{"compound": "W", "space_group": "Im-3m", "method": "PBE", "average volume per atom [A^3/atom]": 16.2, "measured": "volume 15.85 Å³/atom (diffraction)"}